First-principles data

According to PET-OMat-S (machine-learned potential), Mg3La3Pt2Pd in P-62m (-0.5% biaxial strain in the (0001) plane) has an atomic volume of 23.8 Å³ per atom.
At the PET-MAD-S 1.6 (machine-learned potential) level, Mg5Se4Te in R3m shows an atomic volume of 27.7 Å³ per atom.
Measurements on C18Br2F10N2S2 (P21/c) at ambient pressure find a volume of 14.10 Å³/atom (110 K, diffraction). According to rVV10, C18Br2F10N2S2 in P21/c, #14 (P = 4 GPa) has an atomic volume of 12.0 Å³ per atom.
At the vdW-DF3-opt2 level, Hf4O4TeS3 in I4mm, #107 (ordered I4mm structure with 43% unlike-atom pairs) shows a computed band gap of 1.31 eV.